Simulation summary

As3 Cs5 O10 (C2, No. 5) by r²SCAN+rVV10 → volume per atom 22.1 A^3/atom
ordered Mg0.25Cd0.75S (Cmcm, No. 63) by r²SCAN+rVV10 → volume per atom 25.4 A^3/atom
F2 N1 Ta1 (Cmcm, No. 63) by r²SCAN+rVV10 → volume per atom 13.1 A^3/atom
Ba3Ni17Ga10 (R-3m) by r²SCAN → volume per atom 15.4 A^3/atom
In2WO6 (P321) by r²SCAN → volume per atom 12.3 A^3/atom
CsCl-type LaCd (Pm-3m, No. 221) by r²SCAN → volume per atom 30.4 A^3/atom [measured: volume 29.66 Å³/atom (diffraction)]
Ir1 S1 (P4_2/mmc, No. 131) by r²SCAN+rVV10 → volume per atom 16.8 A^3/atom
Ho1 Pb1 Pd2 (Fm-3m, No. 225) by r²SCAN → volume per atom 19.7 A^3/atom
SrCa3Y2Hf8Cu3Te6 (Cmmm) by r²SCAN → volume per atom 25.8 A^3/atom
Ca3 Mg1 Te4 (I4/mmm, No. 139) by r²SCAN → volume per atom 31.1 A^3/atom
KSc3Zr2Os2Ir2Au2 (P4/mmm) by PBEsol → volume per atom 18.6 A^3/atom
C3 In2 O9 (R-3c, No. 167) by HSE06 → volume per atom 13.3 A^3/atom
Cu1 F3 Sr2 Te1 (P4/nmm, No. 129) by r²SCAN → volume per atom 18.8 A^3/atom
Pb2 Sb2 Y1 (R-3m, No. 166) by r²SCAN → volume per atom 33.7 A^3/atom
Ga1 Ge1 Ti1 (P4/nmm, No. 129) by r²SCAN → volume per atom 16.8 A^3/atom
La4Cu3Si3I (P-6m2) by r²SCAN → volume per atom 24.1 A^3/atom
La5NSe4 (P-1), no spin by r²SCAN → volume per atom 26.4 A^3/atom
Cd3 P2 Se2 Sn1 (P-4m2, No. 115) by r²SCAN → volume per atom 27.1 A^3/atom
Cu1 Ge10 Sb1 Te12 (P-3m1, No. 164) by r²SCAN+D4 → volume per atom 27.1 A^3/atom
pyrophanite (MnTiO3) (R-3) by HSE06 → volume per atom 10.8 A^3/atom [measured: volume 10.89 Å³/atom (diffraction)]
Mn3 Pd1 (Pmmm, No. 47) by r²SCAN → volume per atom 14.7 A^3/atom
Al4 B32 Ba1 Ge2 Ti1 W29 (Cm, No. 8) by r²SCAN → volume per atom 11.3 A^3/atom
LiHf2ZrRu2Ir3Al2Si (Imm2) by r²SCAN → volume per atom 15.2 A^3/atom
O5 Si1 Sr3 (P4/ncc, No. 130) by HSE06 → volume per atom 14.8 A^3/atom [measured: volume 14.44 Å³/atom (diffraction)]